Computed values

r2SCAN predicts that Nb7Ta2 [C2/m, no. 12] (pressurized to 8 GPa) has a V/N of 17.3 Å³/atom. LDA predicts that Ti2N2Se [P63/mmc, no. 194] has a V/N of 12.3 Å³/atom. HSE06 predicts that AuK5P2 [R-3m, no. 166] has a V/N of 30.4 Å³/atom. In the lab, AuK5P2 (P63/mmc) shows a volume of 32.18 Å³/atom (diffraction). r2SCAN predicts that Al3InN3As [P3m1, no. 156] has an electronic DOS in a window of about ±0.2 eV centered on the Fermi energy of 0.109 states/eV per atom. PET-OMat-S (machine-learned potential) predicts that Ni2MnAs [P4/mmm, no. 123] ((001) plane strained biaxially by -2.4%, remaining dimensions unchanged) has a strain energy of 9.289 meV per atom and a mean in-plane stress σ∥ (positive = tensile) of -5.103 GPa. DD-r²SCANH gives Fr3RbBrCl3 [Amm2] a calculated band-gap energy of 7.18 eV. MACE-MPA-0 (machine-learned potential) gives Sn2GeN [P63/mmc, no. 194] a min. optical phonon freq. at Γ (imag. as negative) of -189.9 cm^-1. evGW@r²SCAN predicts that SrAg2GeS2Se2 [P1] (-3% biaxial strain in the (010) plane) has a calculated band-gap energy of 1.37 eV. PBEsol predicts that Cu4Pd [P42/m, no. 84] (+2.4% equibiaxial strain in (001)) has a V/N of 12.2 Å³/atom. In experiments on unstrained Cu4Pd (P42/m), the volume is 12.44 Å³/atom (diffraction). RPA@r²SCAN gives Cu5Pd4 [I4/mmm, no. 139] (remark: doubtful: it includes the strain energy of another functional's geometry) a formation enthalpy of -0.11 eV atom⁻¹. LDA gives CoRh2Ge [I4/mmm, no. 139] a K_MCA (> 0 for an easy axis) of -2.090 MJ/m³, an orbital magnetic moment of the most magnetic element of 0.108 μ_B, an isotropic Poisson ratio (VRH) of 0.337, a polycrystalline P-wave velocity of 5.778 km s⁻¹, a vt (polycrystal) of 2.865 km s⁻¹ and an elastic-constant Debye temperature TD of 412.5 K. PET-OMat-S (machine-learned potential) predicts that HfVN2 [Pmmn] (remark: not the ground state; without LO-TO splitting) has a highest-frequency Γ mode without LO–TO splitting of 597 cm^-1. r²SCAN+D3(BJ) gives C6H11NO5 [P1, no. 1] a G_VRH of 10.67 GPa, a polycrystalline Young's modulus (Hill) of 27.75 GPa and an isotropic Poisson ratio (VRH) of 0.300. GAM predicts that Cs2GeClBr3 [Immm, no. 71] has a median ħω of optical transitions of 5.342 eV. r2SCAN gives Sn4Cu2Ni [R-3m, no. 166] an electronic DOS in a window of about ±0.2 eV centered on the Fermi energy of 0.378 states/eV per atom. HSE06 predicts that HgMgGe2P4 [I-4, no. 82] has a calculated band-gap energy of 1.89 eV. HSE12s gives Pt [R-3m, no. 166] a calculated band-gap energy of 0.00 eV. When Pt (Fm-3m) is measured, the band gap is 0 eV (a metal, no gap). PBEsol gives Fe2SmC2 [I4/mmm, no. 139] ((100) plane strained biaxially by +3%, remaining dimensions unchanged) an electronic DOS in a window of about ±0.2 eV centered on the Fermi energy of 1.986 states/eV per atom, a degree of spin polarisation around EF of 71.26 %, a maximum atom-resolved spin moment of 5.575 μ_B, a strain energy of 20.92 meV per atom and a mean in-plane stress σ∥ (positive = tensile) of 8.932 GPa. PBEsol predicts that Lu2CN2O2 [P63/mmc] has a low-frequency dielectric constant of 11.6. r²SCAN+rVV10 gives Pt2Sn2TiTe10 [P3m1, no. 156] an electronic DOS in a window of about ±0.4 eV centered on the Fermi energy of 0.424 states/eV per atom. r²SCAN+D3(BJ)-ATM gives AuK3Cs2O2Te [P-4m2, no. 115] (remark: doubtful) a harmonic mean of the directional hole effective masses of 1.787 m_0. PBEsol gives Al2Pt3Mg3 [Immm, no. 71] an electronic DOS in a window of about ±0.2 eV centered on the Fermi energy of 0.281 states/eV per atom. MS-B86bl gives Cd3Au4La [P4/mmm, no. 123] (at the lattice parameters of LaAu4Al3) an electronic DOS in a window of about ±0.2 eV centered on the Fermi energy of 0.453 states/eV per atom. PBEsol predicts that HfSc2MgO [P4/mmm, no. 123] has a formation enthalpy of -1.18 eV atom⁻¹.